First-principles data

| Formula | Symmetry | Case | Theory | Volume [Å³/atom] | observed |
|---|---|---|---|---|---|
| zinc-blende cadmium selenide | F-43m, No. 216 | under biaxial strain of -1.2% in the (110) plane | SCAN+rVV10 | 28 | unstrained CdSe (P63mc): volume = 28.05 Å³/atom (diffraction) |
| Se (selenium) | C2/m, No. 12 | - | LDA | 27 | Se (P21/c): volume = 28.47 Å³/atom (173 K, diffraction) |